Task: estimate the DFT (r2SCAN) result for Cd3Zn8 (space group C2/m) (in the Au3Zn8 lattice).
Answer: calculated energy gap 0.00 eV

Task: estimate the hybrid DFT (HSE06) result for SrRh2SiGe (space group Fmm2) (I4mm ordered phase).
Answer: calculated energy gap 0.00 eV

Task: estimate the hybrid DFT (HSE06) result for BeCN2 (space group I-42d).
Answer: calculated direct gap Eg,dir 5.919 eV and directional harmonic mean hole mass ⟨1/mh*⟩⁻¹ 1.682 m_0

Q: What does PET-OMat-S+D3(BJ) (machine-learned potential) give for C18H22Al2O4Se2 (space group P-1) (at 3 GPa)?
A: The atomic volume is 9.1 Å³ per atom.
Experiment gives C18H22Al2O4Se2 (P-1) at ambient pressure a volume of 11.39 Å³/atom (163 K, diffraction).